Crystal, Space group, Method, Remark, Result, expt.
CdSe, P63/m, r2SCAN+rVV10, -, highest phonon frequency 228 cm-1; highest longitudinal phonon frequency at gamma 225 cm-1; mean phonon frequency 118 cm-1; Debye temperature of the mean phonon frequency 227 K; widest phonon gap 13 cm-1; zero point energy 22.0 meV/atom, "CdSe (P63mc): Debye temperature = 182 K; CdSe (wurtzite, P63mc): zone-centre LO phonon = 211 cm⁻¹ (single crystal, A1)"
TlLuSe2, R-3m, r2SCAN+rVV10, -, highest phonon frequency 201 cm-1; highest longitudinal phonon frequency at gamma 201 cm-1; mean phonon frequency 103 cm-1; Debye temperature of the mean phonon frequency 198 K; widest phonon gap 9 cm-1; zero point energy 19.2 meV/atom, -
SrCaP2, P-62m, r2SCAN+rVV10, -, highest phonon frequency 428 cm-1; mean phonon frequency 193 cm-1; Debye temperature of the mean phonon frequency 370 K; widest phonon gap 77 cm-1; zero point energy 35.8 meV/atom; isochoric specific heat at 298 K 0.485 J/(g K), -
ScNb2O6, P21/c, r2SCAN, "has imaginary modes; may be too low, without LO-TO splitting", highest phonon frequency 732 cm-1, -
ZnGa2Se2S2, C2, r2SCAN, -, highest phonon frequency 367 cm-1; highest longitudinal phonon frequency at gamma 367 cm-1; mean phonon frequency 192 cm-1; Debye temperature of the mean phonon frequency 369 K; widest phonon gap 29 cm-1; zero point energy 35.8 meV/atom, -
Cu2GeS3, Imm2, r2SCAN, "may be too low, without LO-TO splitting", highest phonon frequency 408 cm-1, -
Sr2HfS4, Pbam, r2SCAN+rVV10, -, highest phonon frequency 344 cm-1; highest longitudinal phonon frequency at gamma 344 cm-1; mean phonon frequency 184 cm-1; Debye temperature of the mean phonon frequency 352 K; widest phonon gap 0 cm-1; zero point energy 34.2 meV/atom, -
BiCu2F6, C2/m, r2SCAN, "may be too low, without LO-TO splitting", highest phonon frequency 472 cm-1, -
NbS2Cl2, C2/m, r2SCAN+rVV10, -, highest phonon frequency 601 cm-1; mean phonon frequency 244 cm-1; Debye temperature of the mean phonon frequency 468 K; widest phonon gap 215 cm-1; zero point energy 45.4 meV/atom; isochoric specific heat at 298 K 0.479 J/(g K), -
Bi2Sb2Te3Se3, R3m, r2SCAN+rVV10, -, highest phonon frequency 185 cm-1; mean phonon frequency 96 cm-1; Debye temperature of the mean phonon frequency 184 K; widest phonon gap 0 cm-1; zero point energy 17.8 meV/atom; isochoric specific heat at 298 K 0.191 J/(g K), -
orthorhombic CaSnO3, -, r2SCAN, -, highest phonon frequency 726 cm-1; highest longitudinal phonon frequency at gamma 726 cm-1; mean phonon frequency 338 cm-1; Debye temperature of the mean phonon frequency 648 K; widest phonon gap 42 cm-1; zero point energy 62.8 meV/atom, -
LiCa3OsO6, R-3c, r2SCAN, -, highest phonon frequency 744 cm-1; mean phonon frequency 322 cm-1; Debye temperature of the mean phonon frequency 618 K; widest phonon gap 114 cm-1; zero point energy 60.0 meV/atom; isochoric specific heat at 298 K 0.532 J/(g K), -
Na4Sn2Si3O12, R-3c, r2SCAN, -, highest phonon frequency 1122 cm-1; highest longitudinal phonon frequency at gamma 1122 cm-1; mean phonon frequency 409 cm-1; Debye temperature of the mean phonon frequency 785 K; widest phonon gap 263 cm-1; zero point energy 76.1 meV/atom, -
Sr2InSbO6, P21/c, r2SCAN, -, highest phonon frequency 741 cm-1; mean phonon frequency 311 cm-1; Debye temperature of the mean phonon frequency 597 K; widest phonon gap 54 cm-1; zero point energy 57.9 meV/atom; isochoric specific heat at 298 K 0.397 J/(g K), -
AgInGeSe4, I-4, r2SCAN+rVV10, -, highest phonon frequency 290 cm-1; highest longitudinal phonon frequency at gamma 289 cm-1; mean phonon frequency 141 cm-1; Debye temperature of the mean phonon frequency 270 K; widest phonon gap 44 cm-1; zero point energy 26.2 meV/atom, -
PdSeO4, C2/c, r2SCAN, -, highest phonon frequency 864 cm-1; highest longitudinal phonon frequency at gamma 858 cm-1; mean phonon frequency 390 cm-1; Debye temperature of the mean phonon frequency 747 K; widest phonon gap 164 cm-1; zero point energy 72.5 meV/atom, -